Calculated properties

LDA run on Ag2 O4 Pb1 Si1 (I-4) finished: V/N = 13.7 Å^3/atom
GW (G0W0@r2SCAN) run on Hg2TeS (P1), +3.6% uniaxial strain along [100], other dimensions held finished: calculated band gap E_g = 1.50 eV
HISS run on Ag3 Mn3 S8 V1 (R-3m), +1.5% biaxial strain in (0001), no Poisson relaxation finished: electronic density of states near the Fermi level (within about 0.4 eV) = 0.124 states/eV per atom, degree of spin polarisation around E_F = 99.85 %, maximum local spin moment = 4.281 Bohr magnetons, ΔE vs. the undeformed cell = 3.974 meV per atom, average in-plane stress (tensile positive) = 2.154 GPa
HSE06 run on Cl6 Mg2 Pb1 (P-31m), sheared by +3.38% between the [1-100] and [11-20] axes finished: optical absorption threshold at 10 per micron = 5.334 eV, R(589 nm) = 8.820 %, n(589 nm) = 1.845, k (589 nm) = 0.000, n(193 nm) = 2.345, k (193 nm) = 0.641
GFN1-xTB (tight binding) run on Mo1 Se6 W2 (P-6m2), -0.75% (0001) biaxial strain (remark: doubtful: it relaxed to a cell whose proportions differ from the given one's by over 8%) finished: electron band mass = 0.85 m0
HSE06+D3 run on BiOF (P3m1) (remark: doubtful: it relaxed to a cell whose proportions differ from the given one's by over 8%) finished: V/N = 17.6 Å^3/atom; vs experiment: BiOF (P4/nmm): volume 14.57 Å³/atom (diffraction)
SG4 run on Ta4Nb7 (P-1), at 9 GPa finished: electronic density of states near the Fermi level (within about 0.4 eV) = 1.367 states/eV per atom
HSE06+BSE run on Br1 Cl3 Ga1 Na1 (Cc) finished: binding energy of the first direct exciton = 1.505 eV, refractive index n at 589 nm with electron-hole interaction = 1.835
PBEsol+U+SOC run on Gd1 K1 S1 Se1 (R3m) finished: reciprocal of the direction-averaged inverse hole effective mass = 0.432 m0, maximum local spin moment = 6.832 Bohr magnetons, maximum absolute local orbital moment = 0.007 Bohr magnetons
PBEsol run on CrB-type ScSi finished: electronic density of states near the Fermi level (within about 0.2 eV) = 0.524 states/eV per atom, mean Fermi velocity ⟨v_F⟩ = 4.274 10⁵ m/s
rev-vdW-DF2 run on TaS2 (Pa-3) finished: formation energy per atom = -0.78 eV/atom; vs experiment: TaS2 (phase not stated): formation enthalpy -354 kJ/mol (298.15 K)
LDA run on Au1 Si2 Sr1 (Cmcm), in the unit cell of SrPdSi2 finished: electronic density of states near the Fermi level (within about 0.2 eV) = 0.356 states/eV per atom
PBEsol+DMFT run on Ni3Ag2Cu2 (C2/m) finished: maximum long-time d-shell magnetic moment in the paramagnetic phase = 0.290 Bohr magnetons, maximum short-time (τ = 0) d-shell moment = 1.010 Bohr magnetons, quasiparticle mass renormalisation = 2.115
PBEsol run on Au1 Si2 (I4/mmm) finished: V/N = 16.6 Å^3/atom
optB88-vdW run on C2 I4 O2 Pt2 (C2/c), at a pressure of 4 GPa finished: V/N = 23.9 Å^3/atom
rVV10 run on InSbS2 (R3m) (remark: without LO-TO splitting) finished: highest optical phonon frequency at Γ = 229 cm^-1
vdW-DF2 run on Mg3InHf4Co6 (Pm) finished: V/N = 17.3 Å^3/atom
r2SCAN+rVV10 run on RuCu2Al3 (P-3m1) finished: electronic density of states near the Fermi level (within about 0.2 eV) = 0.291 states/eV per atom
AM05 run on Cu1 K1 S3 U1 (Cmcm) finished: net spin moment = 0.33 μB/atom
OFR2 run on S1 Zn1 (P6_3/mmc) finished: median optical transition energy = 5.920 eV
r2SCAN run on Co2 W1 Zn1 (P4/mmm), -0.8% (001) biaxial strain finished: strain along the (001) plane normal = 1.045 %
LDA run on As2 Si2 Ta1 V1 (P4mm) finished: V/N = 14.6 Å^3/atom
LDA run on Ag1 Al1 Cu1 Mn1 (F-43m), +2% (001) biaxial strain finished: μ_orb of the most magnetic element = 0.010 Bohr magnetons
PBEsol run on Ag1 Pd4 (R-3m), +2% axial strain in the [11-20] direction finished: ΔE vs. the undeformed cell = 2.829 meV per atom, σ (uniaxial, tension positive) = 2.590 GPa